DFT results

At the r2SCAN+rVV10 level, a (0 0 1) slab of silver indium telluride (space group P-4m2, tetragonal) (remark: may be polar) shows a surface energy γ of 0.82 J m⁻². At the DFT-r2SCAN level, GaO6TeY (space group P-31c, trigonal) shows an elongation of the equilibrium crystal shape of 1.03, a flatness of the Wulff construction of 1, a percentage area of the main crystallographic form in the equilibrium habit of 64 %, a mean specific surface energy of the Wulff polyhedron of 1.26 J m⁻², a 5 nm particle formation energy of -2.136 eV/atom and an equilibrium crystal shape (ECS) sphericity Ψ of 0.936. Measurements on LiMnVO4 (Cmcm) find a volume of 11.45 Å³/atom (297 K, diffraction). According to DFT-r2SCAN, lithium manganese vanadium oxide (LiMnVO4) (space group Cmcm, orthorhombic) has a volume of 11.1 A^3/atom. At the DFT-r2SCAN level, the Ba-Au-Zn compound Ba2AuZn3 (space group Cm, monoclinic) shows a net magnetization of 0.00 μB per atom. According to RPBE, C15 LaNi2 (space group Fd-3m, cubic) (remark: −2.53 eV on another face) has an O adsorption energy (RPBE) of -1.88 eV. At the DFT-r2SCAN level, the Gd-Cu compound GdCu2 (space group Imma, orthorhombic) shows an elongation of the equilibrium crystal shape of 1.07, a flatness of the Wulff construction of 1.143, a percentage area of the main crystallographic form in the equilibrium habit of 40 %, a mean specific surface energy of the Wulff polyhedron of 1.23 J m⁻², a 5 nm particle formation energy of -0.027 eV/atom and an equilibrium crystal shape (ECS) sphericity Ψ of 0.95. Experimentally, ScVO4 (I41/amd) has an optical gap of 3.49 eV (77 K, lowest band of the luminescence excitation spectrum) and a density of 3600 kg/m³, or 3.6 g/cm³. According to PBE0, scheelite-type scandium vanadate (space group I41/a, tetragonal) has a theoretical lowest direct bandgap of 4.88 eV, a mass density of 4.27 g/cc and an energy relative to the most stable decomposition products of 45 meV/atom. At the DFT-r2SCAN level, samarium bismuth oxide (Sm3BiO6) (space group R-3, rhombohedral) shows a mass density of 7.58 g/cc and an energy relative to the most stable decomposition products of 48 meV/atom. At the r2SCAN+rVV10 level, tin molybdenum telluride (Sn15MoTe16) (space group Im-3m, cubic) shows a theoretical band gap of 0.00 eV. According to DFT-r2SCAN, Sm3Pt8Ge3 (space group C2/m) has an enthalpy of formation of -0.99 eV/atom. According to DFT-HSE06, MnSn8Ge15O48 (space group P1) has a theoretical band gap of 2.86 eV. According to DFT-r2SCAN, a dilute Sr solute in Ru5Rh (space group Cm) has a dissolution energy of strontium of 3.99 eV, a Sr dissolution enthalpy under solute-saturated conditions of 4.77 eV and a change in crystal volume on incorporating a single strontium impurity of 11.9 Å3.